compound	symmetry	case	theory	theoretical band gap Eg [eV]	expt.
orthorhombic ordered Ga0.2Al0.8N	No. 44	-	N12	3.17	-
rhombohedral Fe3Co2Al3	No. 160	-	PBEsol+DMFT	0.00	-
monoclinic Cs2CaZn2S4	No. 12	[010] axis strained by +2%, remaining dimensions unchanged	DFT-LDA	2.20	-
NiAs-type MgTe	P63/mmc	+1% uniaxial strain along [11-20]	LC-ωPBE	5.78	unstrained MgTe (phase not stated): band gap = 3.5 eV (approximate)
trigonal Ga2BN2Sb	No. 156	-	HSE06 hybrid DFT	0.00	-
rhombohedral Ga4Al3PAs6	No. 160	-	r²SCAN0	2.72	-
monoclinic Cu2Te2Se	No. 12	using the Ag2Te2Se cell parameters	HSE06 hybrid DFT	0.00	-
rhombohedral V2Ru3Ir3	No. 166	[0001], [11-20] shear strain component = +3.6%	SOGGA	0.00	-
HfTaTeSSe2	Pm	+2.4% biaxial strain in the (001) plane	HSE06 hybrid DFT	0.00	-
BI3	P63/m	at 8 GPa	TASK	2.56	-
rhombohedral Zn3N2	No. 167	-	MN15-L	0.00	Zn3N2 (anti-bixbyite, Ia-3): optical gap = 1.49 eV (direct; sputtered polycrystalline film with about 5 at.% oxygen, Tauc plot)
tetragonal Zn2SnSe4	No. 82	-	GW (G0W0@HSE06)	2.21	-
KNaZnCdSbAs	P3m1	-	r²SCAN+D3(BJ)	0.46	-
1T-HfS2	No. 164	-	HSE06 hybrid DFT	1.84	band gap = 1.96 eV (n-type)
orthorhombic Cu2CdTiSe2Te2	No. 42	-	HSE06 hybrid DFT	1.06	-
blue gold (AuIn2)	-	ε_[111] = -1.5%, uniaxial	DFT-LDA	0.00	unstrained AuIn2 (Fm-3m): band gap = 0 eV (a metal, no gap)
monoclinic Pd5Ag	No. 12	-	HISS	0.00	-
rhombohedral YZnPSe	No. 166	-	PBE0	2.20	-
Cs2GeClBr3	Immm	-	vdW-DF-C09	1.39	-
orthorhombic ZrNiGe	No. 62	ε_[010] = +1%, uniaxial	PBEsol+DMFT	0.00	-
rhombohedral K2O	No. 166	using the Tl2O cell parameters	vdW-DF-cx	0.00	-
PdNiSn4	P4/mmm	+0.75% uniaxial strain along [001]	SOGGA	0.00	-
triclinic C7H5Cl2NO2	No. 2	-	RS-DDH	4.95	-
trigonal BaPtTeO6	No. 149	-	HSE06 hybrid DFT	3.91	-
fluorite-type PtSn2	No. 225	+1.5% (111) biaxial strain	optB88-vdW	0.00	-
monoclinic ZnN6	No. 5	pressurized to 2 GPa	DFT (PBEsol)	3.16	-
Mo4Te5S3	Cm	-	RS-DDH	0.95	-
trigonal Ag2Cu7	No. 162	using the Ni2Cu7 cell parameters	BLYP	0.00	-
tetragonal SrLaRu2Si2	No. 99	-	HSE06 hybrid DFT	0.00	-
tetragonal HfSiSe	No. 129	-	DFT (PBEsol)	0.00	-
Nb2GaC	R-3m	-	MS2	0.00	-
tetragonal HfTiNbPb	No. 99	-	DFT-LDA	0.00	-